Simulation summary

We ran HSEsol on K2Au2GeSe4 (Fddd) (keeping the K2Ag2GeSe4 lattice) and found that its computed energy band gap is 1.64 eV. When VSnSe4 (P-3m1) is calculated with PBE+D3(BJ), the lattice parameter along the a axis is 3.648 angstrom, the unit-cell edge length c is 11.63 angstrom, the theoretical density is 6.014 g/cm3, the average distance from each atom to its closest neighbor is 2.612 angstrom, the d_min(V–first shell) is 2.545 angstrom and the largest V–ligand distance in the first coordination shell is 2.545 angstrom. When MgHgW2O8 (P2) is calculated with PBE, the CBM effective mass is 1.67 mₑ. Experimentally, Al (Fm-3m) has a volume of 16.41 Å³/atom (diffraction). We ran PBE on Al (Fm-3m) and found that its mean atomic volume is 16.6 Å³/atom. We ran PBE+D3(BJ) on H4ScNF4 (I4/mcm) (external pressure of 4 GPa) (remark: doubtful) and found that its harmonic mean of the directional hole effective masses is 1.490 mₑ. In experiments on La (Fm-3m), the volume is 37.03 Å³/atom (diffraction). When bcc La is calculated with MACE-MPA-0 (machine-learned potential), the mean atomic volume is 38.6 Å³/atom. When FePtNi (P3m1) (-0.5% biaxial strain in the (0001) plane) is calculated with r2SCAN, the N(E) within ~0.2 eV of E_F is 0.781 states/eV per atom, the average v_F is 4.343 10⁵ m/s, the spin polarization near E_F is -59.39 % and the largest single-site spin moment (m_max) is 3.100 μB. When Ta2Nb4C3 (C2/m) (C2/m atomic arrangement with 39% mixed pairs) is calculated with r2SCAN (remark: doubtful: it includes the strain energy of another functional's geometry), the E_f is -0.64 eV/atom.